DFT results

At the r²SCAN level, the (01-18) facet of Rh$_3$Bi$_2$ [R-3m] shows a WF of 4.28 eV.
According to r2SCAN+rVV10, Tl$_2$PdAs$_4$Se$_6$S$_2$ [P-1] has a mass density of 5.74 g/cm^3 and a cohesive energy of the solid of 3.16 eV/atom.
At the r²SCAN level, IrAgPb$_2$ [Fm-3m] shows a V/N of 21.0 Å³/atom.
According to r2SCAN+rVV10, Au$_2$S [Pn-3m] has a compression modulus of 83 GPa. In experiments on Au2S (Pn-3m), the bulk modulus is 16.4 GPa (cubic cuprite-type, powder, 300 K, diamond-anvil cell synchrotron XRD).
According to r²SCAN, SrAl$_2$O(BO$_3$)$_2$ [P6$_3$22] has a heat of formation of -3.06 eV/atom.
At the r²SCAN level, RaVO$_3$ [P6$_3$/mmc] shows a V/N of 13.6 Å³/atom.
According to HSE06+D3, BaGeAs2 [C2/c] has a V/N of 25.9 Å³/atom.
At the PBEsol level, the (311) surface of CoAl2 [Fm-3m] (no spin) shows a surface energy per unit area of 1.69 J/m2.